Crystal, Symmetry, Method, Remark, E_form [eV/atom], measured
HAlO2, Cmc21, DFT (r2SCAN), doubtful: it includes the strain energy of another functional's geometry, -2.49, formation enthalpy = -996.1 kJ/mol (calorimetry)
Hg5Se3Te2, "C2/m, #12", PET-OMAD-S (machine-learned potential), -, -0.10, -
LaSiGe, P6/mmm, MACE-MPA-0 (machine-learned potential), -, -0.65, -
tantalum niobium silicide (Ta2NbSi6), "C222, #21", TPSS, -, -0.57, -
NiCuZnAl, P4mm, DFT (PBEsol), -, -0.33, -
NaLi2SbBr6, R-3, DFT (r2SCAN), -, -1.43, -
MgYZr2C, P4/mmm, hybrid DFT (HSE06), doubtful: it includes the strain energy of another functional's geometry, -0.34, -
Al5B2P2As5, "R3m, #160", PET-MAD-S 1.6 (machine-learned potential), -, -0.32, -